DFT results

compound	symmetry	measured	method	calculated band gap [eV]
MgAl2SiN4	Pmn21	-	GW (G0W0@r2SCAN)	6.40
potassium manganese telluride (K6MnTe4)	P6_3mc, hexagonal	-	r2SCAN+rVV10	1.99
bismuth indium selenide (Bi2In2Se5)	P-3m1, trigonal	-	HSE06 hybrid DFT	0.00
palmierite-type Ba3Nb2O8	R-3m	-	HSEsol	6.09
beta-lithium beryllium silicate	-	-	DD-r2SCANH	10.38
strontium vanadium oxide (Sr3V5O12)	Ia-3d, cubic	-	r2SCAN meta-GGA	0.00
Ag2SnTe2S	Cc, monoclinic	-	HSE06 hybrid DFT	0.59
CaSnO3 (calcium stannate)	Pnma, orthorhombic	optical gap 4.44 eV (perovskite)	HSE06 hybrid DFT	4.18
mitrofanovite Pt3Te4	R-3m	band gap 0 eV (trigonal layered mitrofanovite, metallic, no gap)	HSE06 hybrid DFT	0.00
MnNi4	Cmmm	-	revTPSS	0.00
intermetallic Pd2AuBi	P4/mmm, tetragonal	-	r2SCAN+rVV10	0.00
titanium tantalum carbide (TiTaC)	Pnma, orthorhombic	-	r2SCAN meta-GGA	0.00